Calculated properties

1. SrCd(CO3)2 (space group No. 148): DFT-r2SCAN formation energy -2.0 eV per atom
2. CaAg (space group Cmcm): DFT-r2SCAN formation energy -0.3 eV per atom; vs observed: formation enthalpy -56 kJ/mol (by solution calorimetry)
3. SiSeS (space group No. 14): r²SCAN+rVV10 formation energy -0.6 eV per atom
4. Sr4Ge3O10 (space group No. 64): r²SCANh formation energy -2.5 eV per atom
5. strontium iron hydride (Sr2FeH6) (space group No. 225): r²SCANh formation energy -0.6 eV per atom
6. scandium sulfide (Sc3S4) (space group No. 139): DFT-r2SCAN formation energy -2.2 eV per atom
7. wurtzite-stannite copper zinc silicon selenide: DFT-HSE06 formation energy -0.6 eV per atom
8. Ag3AsSe3 (space group No. 161): DFT-r2SCAN formation energy -0.1 eV per atom; vs observed: formation enthalpy -101.8 kJ/mol (powder, 298 K, EMF with solid electrolyte)
9. U2AsN2 (space group P-3m1): DFT-r2SCAN formation energy -1.6 eV per atom
10. HgCd2Te2Se (space group No. 36): r²SCAN+rVV10 formation energy -0.4 eV per atom
11. intermetallic La3Co2Ga3 (space group No. 12): DFT-PBEsol formation energy -0.5 eV per atom
12. Sc2GeS (space group No. 166): DFT-r2SCAN formation energy -1.5 eV per atom
13. intermetallic FeGaAl (space group No. 107): DFT-r2SCAN formation energy -0.1 eV per atom
14. barium iron niobium oxide (Ba4FeNbO8) (space group No. 65): r²SCAN+U formation energy -2.9 eV per atom
15. Cu6CrO8 (space group Fm-3m): DFT-HSE06 formation energy -0.9 eV per atom
16. Ba3Y2Cu2PtO10 (space group No. 12): DFT-HSE06 formation energy -2.3 eV per atom
17. Mg14AlSn (space group P-6m2): DFT-r2SCAN formation energy 0.0 eV per atom
18. lithium silver oxide (LiAgO2) (space group No. 14): DFT-r2SCAN formation energy -0.9 eV per atom
19. Ag2SiS3 (space group No. 14): r²SCAN+rVV10 formation energy -0.5 eV per atom
20. 9R-BaMnO3 (space group R-3m): r²SCAN+U formation energy -2.5 eV per atom
21. copper sulfide (Cu9S5) (space group No. 166): DFT-r2SCAN formation energy -0.2 eV per atom
22. Ca2ZnO3 (space group Cmc21): DFT-r2SCAN formation energy -2.6 eV per atom
23. Ba2NF (space group No. 166): r²SCAN+rVV10 formation energy -2.0 eV per atom
24. simple cubic arsenic, spin polarisation off: DFT-r2SCAN formation energy 0.2 eV per atom; vs observed: As (yellow): formation enthalpy 14.6 kJ/mol (298 K)
25. tantalum germanide (TaGe) (space group No. 198): DFT-r2SCAN formation energy -0.3 eV per atom
26. half-Heusler YNiBi: DFT-r2SCAN formation energy -0.8 eV per atom
27. niobium manganese carbide (Nb3Mn3C) (space group No. 227), spin polarisation off: DFT-r2SCAN formation energy -0.1 eV per atom
28. NiTa2O6 (space group P42/mnm): DFT-r2SCAN formation energy -2.7 eV per atom
29. Ga2SiTe (space group I-42d): DFT-r2SCAN formation energy -0.2 eV per atom
30. CoPt3O6 (space group Cmmm): DFT-HSE06 formation energy -0.7 eV per atom
31. MnWO4 (space group P2/c): r²SCAN+U formation energy -2.3 eV per atom; vs observed: formation enthalpy -1305.4 kJ/mol (298 K)
32. chromium gallium nitride (Cr3GaN) (space group No. 115): DFT-r2SCAN formation energy -0.4 eV per atom